Computed values

B1WC gives ordered Mg₀.₂₅Zn₀.₇₅S (R3m) (in the MgZn₃Se₄ lattice) a computed band gap of 2.61 eV. Measurements on Mg0.25Zn0.75S (alloy, P63mc) find a band gap of 3.95 eV (film, 300 K, optical transmission).
AM05 gives Mg2PdO4 (Cmmm) a computed band gap of 1.58 eV.
EAM (force field) gives L12 Ag₃Mg (Pm3̄m) a volume of 18.2 Å³/atom. When it is measured, the volume is 17.34 Å³/atom (diffraction).
HISS+SOC gives In₆GaAlP₈ (R3m) a computed smallest direct gap of 1.747 eV.